Simulation summary

orthorhombic YAl (001) in No. 63, d_slab = 6.6 Å
functional: rev-vdW-DF2
density of states within about 0.2 eV of the Fermi level: 0.689 states/eV per atom

tetragonal Fr2CuF5 in No. 123
functional: r2SCAN+D3(BJ)
formation energy: -2.38 eV/atom

tetragonal CeOBiS2 (100) in No. 129, d_slab = 6.0 Å
functional: PET-OMat-S (machine-learned potential)
surface energy: 0.62 J/m2

rhombohedral HfSeH2 in No. 166, neutral Li in an interstitial position, 32-atom supercell, referenced to the pure elements
functional: rVV10
formation energy: -1.15 eV

cubic TiTaW2 in No. 216
functional: HSE12s+SOC
density of states within about 0.2 eV of the Fermi level: 0.989 states/eV per atom
mean Fermi velocity: 5.401 10⁵ m/s

cubic ScNiSn in No. 216
functional: mBEEF
remark: doubtful: it includes the strain energy of another functional's geometry
formation energy: -0.70 eV/atom

tetragonal Ta2NbGa2 (100) in No. 127, d_slab = 3.4 Å
functional: BEEF-vdW
calculated band gap: 0.00 eV

monoclinic In3NPSb in No. 8
functional: DFT-r2SCAN
volume: 24.8 Å³/atom

Tl3ClBr2 in Immm
functional: DFT-r2SCAN
volume: 36.0 Å³/atom

tetragonal RuNbO4 in No. 113
functional: r2SCAN+D3(BJ)-ATM
formation energy: -2.13 eV/atom

Ga2SiS in I-42d
functional: HISS
remark: doubtful
hole mass (harmonic mean over directions): 0.715 m_e

tetragonal IrPtNi2Al4 (100) in No. 107, d_slab = 8.1 Å
functional: MACE-MPA-0 (machine-learned potential)
surface energy: 1.46 J/m2

LiAlSi2O6 in C222, neutral O vacancy (3-fold site), 40-atom cell, from the pure elements
functional: DFT (LDA)
remark: doubtful: it includes the strain energy of another functional's geometry
formation energy: 6.20 eV

orthorhombic TaMo3Rh2Co2 in No. 42
functional: DFT (LDA)
remark: doubtful: it includes the strain energy of another functional's geometry
formation energy: -0.17 eV/atom

hexagonal Fe6Ga2B in No. 189
functional: DFT-r2SCAN
volume: 11.6 Å³/atom

orthorhombic Zr2Ti3CrN6 in No. 38, neutral vacant Ti site (site 3 of 3), 24-atom supercell, referenced to the pure elements
functional: DFT-HSE06
remark: doubtful: it includes the strain energy of another functional's geometry
formation energy: 2.89 eV

monoclinic ordered Ga0.75Al0.25P0.5Sb0.5 in No. 5
functional: DFT-r2SCAN
lattice constant a: 12.88 Å
lattice constant b: 5.809 Å
lattice constant c: 5.807 Å

trigonal HfZr4MoN6 in No. 156, Pb atom occupying a Zr lattice site (site 1 of 4), on 1 of 16 sublattice sites
functional: HISS
density of states within about 0.4 eV of the Fermi level: 0.235 states/eV per atom

monoclinic ordered Hf0.2Ti0.8C in No. 12, neutral vacant Ti site (site 1 of 2), 30-atom supercell, referenced to the pure elements
functional: DFT-PBEsol
formation energy: 9.24 eV

powellite (calcium molybdenum oxide), Lu atom occupying a Mo lattice site, 25% Lu doping
functional: DFT-HSE06
calculated widest gap near the Fermi level: 2.080 eV
calculated gap between filled and empty levels: 0.615 eV
net spin moment of the cell: 3 μB
largest spin moment on one atom: 0.806 μB
measured: undoped CaMoO4 (tetragonal scheelite, I41/a): band gap 3.79 eV (powder, UV-vis diffuse reflectance)

orthorhombic ordered Hg0.75Zn0.25Te in No. 38, Li atom occupying a Hg lattice site (site 1 of 2), on 1 of 12 sublattice sites
functional: DFT-r2SCAN
lattice constant a: 4.513 Å
lattice constant b: 9.110 Å
lattice constant c: 12.89 Å
mean distance from the doped site to its 4 nearest neighbours: 2.680 Å
change in volume per atom: -1.601 %

monoclinic K2ScSbTe4 in No. 10, neutral vacant Sb site, 32-atom supercell, referenced to the pure elements
functional: DFT-r2SCAN
formation energy: 2.73 eV

tetragonal VPdAu in No. 107
functional: DFT-PBEsol
density of states within about 0.2 eV of the Fermi level: 0.997 states/eV per atom
mean Fermi velocity: 3.370 10⁵ m/s

Mg2Cd2ZnTe5 in Cm, Sb substituting for Te (site 1 of 5), 1 in 15
functional: DFT-HSE06
remark: doubtful: the k-mesh, or the interpolation on it, may be too coarse
calculated widest gap near the Fermi level: 1.683 eV
net spin moment of the cell: 0.000 μB
largest spin moment on one atom: 0.000 μB